Task: estimate the LDA result for trigonal Pb$_{4}$Zn$_{2}$Se$_{5}$Te (P$\bar{3}$m1).
Answer: density of states N(E) averaged over approximately E$_{F}$ ± 0.4 eV 0.092 states/eV per atom

Q: What does r2SCAN give for orthorhombic Y$_{7}$Ni$_{2}$TeSe (Imm2) (+1% uniaxial strain along [001]) (remark: doubtful: the average over energy may be far from the value at the Fermi level itself, and can even change the other way)?
A: The density of states N(E) averaged over approximately E$_{F}$ ± 0.4 eV is 0.830 states/eV per atom.

Task: estimate the PBEsol result for Au8Zn2Cd (C2/m).
Answer: density of states N(E) averaged over approximately E$_{F}$ ± 0.4 eV 0.261 states/eV per atom

Q: What does r2SCAN give for HfZr7C4As (R3m)?
A: The density of states N(E) averaged over approximately E$_{F}$ ± 0.4 eV is 0.373 states/eV per atom, the G$_{H}$ is 82.61 GPa, the aggregate Young's modulus Y (VRH) is 204.4 GPa, the elastic stiffness constant C$_{11}$ is 303.0 GPa, the elastic stiffness constant C$_{12}$ is 71.27 GPa and the elastic stiffness constant C$_{13}$ is 66.04 GPa.

Q: What does PBEsol give for orthorhombic NbSn$_{2}$ (Fddd) (-0.8% biaxial strain in the (001) plane)?
A: The density of states N(E) averaged over approximately E$_{F}$ ± 0.4 eV is 0.527 states/eV per atom, the energy relative to the unstrained structure is 2.135 meV atom⁻¹ and the average in-plane normal stress (+ tensile, − compressive) is -1.823 GPa.

Q: What does r2SCAN give for monoclinic NbVIr$_{10}$ (C2/m) (on the lattice of ZrNbIr10)?
A: The density of states N(E) averaged over approximately E$_{F}$ ± 0.4 eV is 0.713 states/eV per atom, the G$_{H}$ is 188.7 GPa, the aggregate Young's modulus Y (VRH) is 463.8 GPa, the ν$_{VRH}$ is 0.229, the v$_{L}$ (polycrystal) is 5.288 km/s and the S-wave velocity of the polycrystalline material is 3.134 km/s.

Task: estimate the HSE12s result for hexagonal MnGe (P6/mmm) (spins ferromagnetic).
Answer: density of states N(E) averaged over approximately E$_{F}$ ± 0.4 eV 0.363 states/eV per atom, spin polarisation in the vicinity of the Fermi level -2.02 % and maximum site-projected spin moment 4.371 Bohr magnetons
In experiments on MnGe (B20, P213), the ordered moment is 1.81 μB (for Mn, neutron powder diffraction).

Q: What does LDA give for orthorhombic Sn (Cmcm)?
A: The density of states N(E) averaged over approximately E$_{F}$ ± 0.4 eV is 0.104 states/eV per atom.

Q: What does rev-vdW-DF2 give for trigonal VSn$_{3}$Se$_{8}$ (P$\bar{3}$m1) (-2.25% biaxial strain in the (0001) plane)?
A: The density of states N(E) averaged over approximately E$_{F}$ ± 0.4 eV is 0.339 states/eV per atom, the spin polarisation in the vicinity of the Fermi level is 54.35 %, the maximum site-projected spin moment is 1.347 Bohr magnetons, the energy relative to the unstrained structure is 8.767 meV atom⁻¹ and the average in-plane normal stress (+ tensile, − compressive) is -2.571 GPa.

Task: estimate the PBEsol result for Co3Pt2PdNi6 (Pmm2).
Answer: density of states N(E) averaged over approximately E$_{F}$ ± 0.4 eV 1.353 states/eV per atom, spin polarisation in the vicinity of the Fermi level -65.78 % and maximum site-projected spin moment 1.831 Bohr magnetons

Q: What does PBEsol give for orthorhombic MnP (Pnma)?
A: The density of states N(E) averaged over approximately E$_{F}$ ± 0.4 eV is 0.721 states/eV per atom, the spin polarisation in the vicinity of the Fermi level is -16.30 % and the maximum site-projected spin moment is 1.314 Bohr magnetons.
In experiments on MnP (Pnma), the ordered moment is 1.29 μB (for Mn).

Q: What does SCAN+rVV10 give for trigonal Nb$_{2}$MoReSe$_{8}$ (P3m1) (-3% biaxial strain in the (0001) plane, other dimensions held)?
A: The density of states N(E) averaged over approximately E$_{F}$ ± 0.4 eV is 0.539 states/eV per atom, the energy relative to the unstrained structure is 27.30 meV atom⁻¹ and the average in-plane normal stress (+ tensile, − compressive) is -6.447 GPa.

Task: estimate the OFR2 result for Hf4ZrSTe9 (Cm).
Answer: density of states N(E) averaged over approximately E$_{F}$ ± 0.4 eV 0.234 states/eV per atom

Task: estimate the r2SCAN result for tetragonal BaPbTiNbO$_{6}$ (I4/mmm) (at 1.5 GPa).
Answer: density of states N(E) averaged over approximately E$_{F}$ ± 0.4 eV 0.235 states/eV per atom

Task: estimate the r2SCAN result for monoclinic BaSrCa$_{2}$Zn$_{4}$Si$_{4}$ (C2/m) (remark: doubtful).
Answer: density of states N(E) averaged over approximately E$_{F}$ ± 0.4 eV 0.209 states/eV per atom

Task: estimate the r²SCAN+rVV10 result for tetragonal Ba$_{3}$SrNi$_{2}$As$_{2}$O$_{12}$ (P$\bar{4}$m2) (remark: doubtful: a missing or small moment may come from starting with too little spin, or none).
Answer: density of states N(E) averaged over approximately E$_{F}$ ± 0.4 eV 0.333 states/eV per atom

Task: estimate the TASK result for orthorhombic WTiMo₂Te₈ (#44).
Answer: density of states N(E) averaged over approximately E$_{F}$ ± 0.4 eV 0.343 states/eV per atom

Task: estimate the rev-vdW-DF2 result for monoclinic MoTe$_{2}$ (P2$_{1}$/m) (+3.38% shear strain between [001] and [010]).
Answer: density of states N(E) averaged over approximately E$_{F}$ ± 0.4 eV 0.380 states/eV per atom, energy relative to the unstrained structure 2.445 meV atom⁻¹ and shearing stress (τ) 0.891 GPa

Task: estimate the PBEsol result for tetragonal BiO$_{2}$ (P4$_{2}$/mnm) (started as Imma).
Answer: density of states N(E) averaged over approximately E$_{F}$ ± 0.4 eV 0.359 states/eV per atom and total energy with respect to the rutile-type structure -1.35 meV atom⁻¹

Q: What does PBEsol give for orthorhombic In$_{7}$AlAs$_{8}$ (Pmmm) (remark: doubtful: the cells may differ in a second way, such as a distortion that only some of them made, so their differences needn't come from the stated change)?
A: The density of states N(E) averaged over approximately E$_{F}$ ± 0.4 eV is 0.447 states/eV per atom.

Q: What does r2SCAN give for cubic Ti$_{2}$MoRh (Pm$\bar{3}$m)?
A: The density of states N(E) averaged over approximately E$_{F}$ ± 0.4 eV is 0.724 states/eV per atom and the relative energy E$_{rel}$ (reference: Fm$\bar{3}$m ordering) is -1.065 meV atom⁻¹.

Q: What does HSE06 give for In6N2P3Sb (Pm)?
A: The density of states N(E) averaged over approximately E$_{F}$ ± 0.4 eV is 0.064 states/eV per atom.

Task: estimate the PBEsol result for a two-dimensional crystal of CrBiS$_{4}$.
Answer: density of states N(E) averaged over approximately E$_{F}$ ± 0.4 eV 0.608 states/eV per atom, spin polarisation in the vicinity of the Fermi level 37.69 % and maximum site-projected spin moment 2.147 Bohr magnetons

Q: What does WC give for Sr2LaMn2O7 (I4mm) (spins ferromagnetic)?
A: The density of states N(E) averaged over approximately E$_{F}$ ± 0.4 eV is 0.121 states/eV per atom, the spin polarisation in the vicinity of the Fermi level is 59.98 % and the maximum site-projected spin moment is 2.780 Bohr magnetons.
As measured, Sr2LaMn2O7 (bilayer Ruddlesden-Popper, tetragonal, type-A AFM, I4/mmm) has an ordered moment of 2.63 μB (for Mn, 20 K, single crystal neutron diffraction).